DFT results

AlB₃N₃As (space group P3m1) by GFN1-xTB (tight binding) → lowest optical-branch frequency at the BZ center (negative for an imaginary mode) -43.67 cm⁻¹
W₃GeSi₅ (space group Cm), [001], [010] shear strain component = +3% by optB88-vdW (remark: doubtful) → density of states within about 0.2 eV of the Fermi energy 0.115 states/eV per atom
Mo3VTe8 (space group P-6m2), -3% biaxial strain in the (0001) plane by LDA → max. atomic spin moment m_s 0.768 μ_B
alpha-LiH2N (space group I-4) by PBEsol → harmonic mean of the directional hole effective masses 3.889 m_0
Na₂SO₄-V by PBEsol → electron band mass 0.52 m_0
AgCaAlAs₂ (space group Pmmm) by PET-OMat-S (machine-learned potential) → cell volume per atom 27.7 Å3/atom
Hf₄PtS₂Se₈ (space group P3m1) by HSE03 → theoretical min. direct gap 1.456 eV
In₂GaAlS₆ (space group P6̄m2) by PBE → bulk elastic modulus 74 GPa
ordered Si₀.₅Ge₀.₅ (space group Pmma) by PBE → lowest optical-branch frequency at the BZ center (negative for an imaginary mode) 98.96 cm⁻¹
cubic SrZrO₃ (space group Pm3̄m), 4.5 GPa by MACE-MPA-0 (machine-learned potential) → bulk elastic modulus 175 GPa; vs observed: SrZrO3 (Pnma) at ambient pressure: bulk modulus = 157 GPa (powder, quoted from McKnight et al. and Knight and Bull)
ZnCl₂ (space group Pna2₁), -0.8% [010] uniaxial strain by PBEsol → longest Zn–X distance (X = first-shell neighbor) 2.272 angstrom, mean lateral strain ε_lat 0.163 %
CdZn4S5 (space group R3m) by HSE06+D3(BJ) → theoretical energy band gap 2.83 eV; vs observed: CdZn4S5 (alloy, F-43m): band gap = 3.25 eV (film, 190 nm, optical absorption)
Au₄InSn (space group C2), biaxially strained by +0.8% in the (001) plane by PBE → density of states within about 0.2 eV of the Fermi energy 0.318 states/eV per atom
Au (space group Im-3m) by PBE+D3(BJ)+SOC → ⟨v_F⟩ 13.48 10⁵ m/s
Fe₂CoNi (space group P2/m) by LDA → density of states within about 0.2 eV of the Fermi energy 1.112 states/eV per atom, spin polarization near E_F -61.23 %, max. atomic spin moment m_s 2.526 μ_B
Al₃P₂As (space group Imm2) by PET-OMat-S+D3(BJ) (machine-learned potential) → bulk elastic modulus 83 GPa
δ-WN (space group P6̄m2), +2.4% [11̄00] uniaxial strain by PBE → length of lattice vector a 2.917 angstrom, unit-cell parameter c 2.890 angstrom, mass per unit volume 15.64 g/cm³, ⟨d_NN⟩ 2.204 angstrom, shortest N–neighbor distance in the first coordination shell 2.204 angstrom, longest N–X distance (X = first-shell neighbor) 2.225 angstrom; vs observed: unstrained WN (P-6m2): a = 2.89, c = 2.83 Å (diffraction); unstrained WN (hexagonal, P-6m2): density = 15940 kg/m³, or 15.94 g/cm³
Ga₆AlSb₇ (space group Imm2) by r2SCAN → electron band mass 0.03 m_0
MnCdTe₂ (space group R3m), collinear AFM, moments changing sign from one (101̄0) plane to the next by PBEsol → magnetization M 0.00 Bohr magnetons per atom
ordered Si₁.₅Ge₀.₅C (space group I4̄m2), -0.8% [110] uniaxial strain by PBEsol → length of lattice vector a 3.252 angstrom, unit-cell parameter c 14.83 angstrom, mass per unit volume 3.830 g/cm³, ⟨d_NN⟩ 1.986 angstrom, shortest Ge–neighbor distance in the first coordination shell 2.317 angstrom, longest Ge–X distance (X = first-shell neighbor) 2.317 angstrom
rock-salt InAs (space group Fm-3m) by LDA (remark: doubtful: it includes the strain energy of another functional's geometry) → energy difference ΔE with respect to the P4/mmm phase -198.4 meV/atom
Zn3InScO6 (space group R3m), on the lattice of Zn3InGaO6 by r2SCAN → ⟨d_NN⟩ 1.977 angstrom, average nearest-neighbor distance at the 6-coordinate Sc site 2.161 angstrom
MgNb3 (space group Pm-3n) by PET-OMAD-S (machine-learned potential) (remark: without LO-TO splitting) → highest phonon wavenumber at q = 0 (without LO–TO splitting) 300 cm⁻¹
GaAlAsSb (space group R3m) by PET-OMat-S (machine-learned potential) → bulk elastic modulus 55 GPa
RuCo₃Si₈ (space group R3̄m), 4 GPa by r2SCAN → length of lattice vector a 3.730 angstrom, unit-cell parameter c 38.29 angstrom, mass per unit volume 5.426 g/cm³, ⟨d_NN⟩ 2.276 angstrom
InAlSbAs (space group Pmm2) by WC → lowest optical-branch frequency at the BZ center (negative for an imaginary mode) 54.51 cm⁻¹
ordered Zr₀.₅Ti₀.₅O₂ (space group Pc), constrained to the HfZrO₄ lattice by PBE → ⟨d_NN⟩ 1.960 angstrom, average nearest-neighbor distance at the 7-coordinate Ti site 2.166 angstrom
SnSi₂Ge₃ (space group P3m1), -1% [0001] uniaxial strain by LDA → lowest optical-branch frequency at the BZ center (negative for an imaginary mode) 48.13 cm⁻¹
ordered AlSb₀.₂₅As₀.₇₅ (space group P4̄3m), +1.5% biaxial strain parallel to (001), zero out-of-plane strain by PBEsol (remark: without LO-TO splitting) → highest phonon wavenumber at q = 0 (without LO–TO splitting) 372 cm⁻¹
argutite (GeO₂) by LDA → harmonic mean of the directional hole effective masses 1.262 m_0
3R-CuAlO₂ by PBEsol (remark: doubtful) → harmonic mean of the directional hole effective masses 1.863 m_0; vs observed: hole mass = 0.6 m_e (delafossite 3R, single crystal, in the basal plane, 300 K, ARPES)
zincblende ZnTe by PBE0 → theoretical energy band gap 2.61 eV; vs observed: band gap = 2.3 eV (zincblende)